{"formula": "mullite-type PbAlO4B", "xc": "PBE+D3", "lattice constant a [Å]": 6.899, "lattice constant b [Å]": 5.777, "lattice constant c [Å]": 8.163, "experiment": "a = 6.921, b = 5.713, c = 8.021 Å (diffraction, on the paper's own axes)"}
{"formula": "K2CrO4", "sg": "Pnma", "xc": "vdW-DF2", "lattice constant a [Å]": 7.731, "lattice constant b [Å]": 6.015, "lattice constant c [Å]": 10.515, "experiment": "a = 5.92 Å (oP28, on the paper's own axes)"}
{"formula": "YCrO4", "sg": "I41/amd", "xc": "r2SCANh", "lattice constant a [Å]": 7.097, "lattice constant c [Å]": 6.225, "experiment": "a = 7.112, c = 6.251 Å (diffraction)"}
{"formula": "CrSrO4", "sg": "P21/c", "xc": "MS2", "lattice constant a [Å]": 6.727, "lattice constant b [Å]": 7.405, "lattice constant c [Å]": 8.584, "cell angle β [degrees]": 126.38, "experiment": "a = 7.065, b = 7.376, c = 6.741 Å (monazite-type, P21/n setting, powder XRD, on the paper's own axes)"}
{"formula": "B2 CoAl", "sg": "Pm-3m", "xc": "r2SCAN", "lattice constant a [Å]": 2.831, "experiment": "a = 2.87 Å (β, cP2)"}
{"formula": "bcc Na", "xc": "optB88-vdW", "lattice constant a [Å]": 4.159, "experiment": "a = 4.28 Å"}
{"formula": "InZr2C MAX phase", "xc": "PBEsol", "lattice constant a [Å]": 3.330, "lattice constant c [Å]": 14.926, "experiment": "a = 3.34, c = 14.91 Å (MAX phase)"}
{"formula": "hcp Sc", "sg": "P63/mmc", "xc": "vdW-DF3-opt2", "lattice constant a [Å]": 3.284, "lattice constant c [Å]": 5.085, "experiment": "a = 3.31, c = 5.25 Å (hcp (A3))"}
{"formula": "chalcopyrite GaAgSe2", "xc": "HSE06+D3", "lattice constant a [Å]": 5.946, "lattice constant c [Å]": 10.843, "experiment": "a = 5.985, c = 10.9 Å (chalcopyrite, 298 K)"}
{"formula": "Zr5Ge3", "sg": "P63/mcm", "xc": "LAK", "lattice constant a [Å]": 8.168, "lattice constant c [Å]": 5.694, "experiment": "a = 8.029, c = 5.594 Å (D8_8)"}
{"formula": "Mg3Cd", "sg": "P63/mmc", "xc": "r2SCAN", "lattice constant a [Å]": 6.246, "lattice constant c [Å]": 5.037, "experiment": "a = 6.26, c = 5.07 Å (DO19)"}
{"formula": "Ti2GeC MAX phase", "xc": "PBE0", "lattice constant a [Å]": 3.051, "lattice constant c [Å]": 12.965, "experiment": "a = 3.07, c = 12.93 Å (MAX phase)"}
{"formula": "LuLa3Se6", "sg": "Pnnm", "xc": "B3LYP", "lattice constant a [Å]": 15.006, "lattice constant b [Å]": 18.040, "lattice constant c [Å]": 4.240, "experiment": "a = 14.62, b = 17.574, c = 4.154 Å (193 K, diffraction, on the paper's own axes)"}
{"formula": "AlI3", "sg": "P21/c", "xc": "r2SCANh", "lattice constant a [Å]": 9.827, "lattice constant b [Å]": 6.317, "lattice constant c [Å]": 12.287, "cell angle β [degrees]": 108.15}
{"formula": "La2Ti2O7", "sg": "P21", "xc": "PBEsol", "lattice constant a [Å]": 7.738, "lattice constant b [Å]": 5.515, "lattice constant c [Å]": 13.015, "cell angle β [degrees]": 98.58, "experiment": "a = 7.809, b = 5.546, c = 13.014 Å (powder diffraction, on the paper's own axes)"}
{"formula": "Fe2MnGa", "sg": "Fm-3m", "xc": "rev-vdW-DF2", "lattice constant a [Å]": 5.650}